Calculated properties

Within vdW-DF-C09, LiBiBr$_4$ (R-3m, no. 166) is found to have a lowest optical phonon at the zone centre (negative if imaginary) of 20.80 cm⁻¹.
Within PET-MAD-S 1.6 (machine-learned potential), Ni$_2$GeSi (Pmn2$_1$, no. 31) (+3% (001) biaxial strain) is found to have an energy relative to the unstrained cell of 13.49 meV/atom and a mean in-plane stress, positive in tension of 5.407 GPa.
antifluorite Li2S (Fm-3m) was studied in PBE, where its hole mass (harmonic mean over directions) equals 0.731 m_e, its shear modulus (Hill average) equals 33.04 GPa, its Young's modulus (Hill average) equals 78.10 GPa, its elastic constant C11 equals 84.32 GPa and its elastic constant C12 equals 19.22 GPa.
Within r2SCAN, Cs$_3$MgCo$_2$F$_9$ (P6$_3$/mmc, no. 194) is found to have a largest spin moment on one atom of 2.740 μB.
Within optB86b-vdW, AgCu$_3$Ni$_2$Sn$_2$ (Amm2, no. 38) (-3% (010) biaxial strain) is found to have a density of states within about 0.2 eV of the Fermi level of 0.444 states/eV per atom.
strontium aluminum niobate (Sr$_2$AlNbO$_6$) (P4/mmm, no. 123) (under uniaxial strain of +1.5% in the [100] direction, other dimensions fixed) was studied in PBE, where its mean electron mass equals 0.41 electron masses.
InAlPSb (R3m, no. 160) (+2% (0001) biaxial strain) was studied in r2SCAN (remark: without LO-TO splitting), where its top optical phonon equals 411 cm⁻¹.
Within PET-OMat-S (machine-learned potential), titanium (Ti) (Fm-3m, no. 225) (uniaxially strained by -0.8% along [110]) is found to have an energy relative to the unstrained cell of 0.339 meV/atom and a uniaxial stress, positive in tension of -0.800 GPa.
CSi3 (Fmm2) was studied in PBEsol, where its density of states within about 0.2 eV of the Fermi level equals 0.261 states/eV per atom and its mean Fermi velocity equals 6.532 10⁵ m/s.
Within GFN1-xTB (tight binding), HfTi$_3$N$_4$ (P4/mmm, no. 123) ((100) plane strained biaxially by +3%, remaining dimensions unchanged) is found to have an energy relative to the unstrained cell of 27.12 meV/atom and a mean in-plane stress, positive in tension of 12.91 GPa.
Within GFN1-xTB (tight binding), Ga$_7$AlAs$_8$ (P-4m2, no. 115) is found to have a volume of 23.8 Å³ per atom.
Mg$_3$Zn$_2$O$_5$ (I4/mmm, no. 139) was studied in MACE-MPA-0 (machine-learned potential), where its volume equals 9.9 Å³ per atom.
Within PET-MAD-S 1.6 (machine-learned potential), W$_2$MoN$_3$ (R3, no. 146) is found to have a shear modulus (Hill average) of 68.42 GPa, a Young's modulus (Hill average) of 188.2 GPa, an elastic constant C11 of 322.0 GPa, an elastic constant C12 of 133.2 GPa, an elastic constant C13 of 264.4 GPa and an elastic constant C33 of 558.0 GPa.
SnZrO$_3$ (R3m, no. 160) (+0.5% (0001) biaxial strain) was studied in r2SCAN, where its static permittivity equals 23.0.
Ga2CS (R3m) (-2% uniaxial strain along [0001]) was studied in AM05, where its calculated smallest direct gap equals 1.483 eV.
Within PBEsol, Zn$_4$VN$_4$ (P-43m, no. 215) (at 5 GPa) is found to have a net moment of 0.11 μB per atom.
TaNb3N4 (C2) was studied in PBEsol, where its density equals 10.04 g/cm³, its mean distance to the nearest neighbour equals 2.203 Å, its lattice constant a equals 4.082 Å, its lattice constant b equals 10.23 Å, its lattice constant c equals 4.082 Å and its β of the conventional cell equals 90.03 °.
Within MACE-MPA-0 (machine-learned potential), LiCuHgI$_4$ (P222, no. 16) is found to have a lowest optical phonon at the zone centre (negative if imaginary) of 29.53 cm⁻¹.
HgZnSSe (R3m) (+2% uniaxial strain along [0001]) was studied in r2SCAN, where its calculated smallest direct gap equals 0.662 eV.
Within PBEsol, AuSbSSe (Amm2) (at 1 GPa) is found to have a volume of 21.1 Å³ per atom.
A two-dimensional crystal of WMo$_3$SSe$_7$ (ε$_{biax}$ = +2% in plane) was studied in PBE, where its energy relative to the unstrained cell equals 10.13 meV/atom and its mean in-plane stress, positive in tension equals 2.573 N/m.
Within r2SCAN, AgAu$_3$ (Pm-3m, no. 221) (constrained to the CuAu$_3$ lattice) is found to have a calculated band gap of 0.00 eV.
Within PBEsol, Zr2MoRu3Si3 (Amm2) (-2% uniaxial strain along [100]) is found to have a density of states within about 0.2 eV of the Fermi level of 0.607 states/eV per atom, an energy relative to the unstrained cell of 2.906 meV/atom and a uniaxial stress, positive in tension of -2.975 GPa.
Within PBE, SrCa$_2$F$_6$ (P-3m1, no. 164) is found to have an energy of formation of -4.11 eV per atom.
Within PBE, Ti$_2$Ga$_6$C (Fm-3m, no. 225) is found to have a density of states within about 0.2 eV of the Fermi level of 0.820 states/eV per atom.
ZrSiSe$_4$ (P-4m2, no. 115) was studied in PBEsol, where its volume equals 22.3 Å³ per atom.
magnesium metatitanate (MgTiO$_3$) (C2/c, no. 15) was studied in MACE-MPA-0 (machine-learned potential) (remark: without LO-TO splitting), where its top optical phonon equals 851 cm⁻¹. As measured, MgTiO3 (R-3) has a highest zone-centre phonon of 714 cm⁻¹ (powder, 293 K, Raman spectroscopy).
Within PET-OMat-S (machine-learned potential), BaAl$_4$ (I4/mmm, no. 139) is found to have a volume of 23.8 Å³ per atom.
calcite-type scandium orthoborate (+1.2% shear deformation between [0001] and [1-100]) was studied in vdW-DF-cx (remark: doubtful), where its mean electron mass equals 1.39 electron masses.
SrCaFe$_2$O$_6$ (P4/mmm, no. 123) (+3% (100) biaxial strain) was studied in PBE, where its volume equals 11.5 Å³ per atom.
Within PBE, Co$_6$GeSi$_5$ (Pmm2, no. 25) (uniaxially strained by -0.75% along [001]) is found to have a density of states within about 0.4 eV of the Fermi level of 0.627 states/eV per atom, a spin polarisation near the Fermi level of -6.87 % and a largest spin moment on one atom of 0.479 μB.
Within HSE06@PBE, magnesium hafnate (MgHfO$_3$) (R3c, no. 161) is found to have a calculated smallest direct gap of 7.051 eV.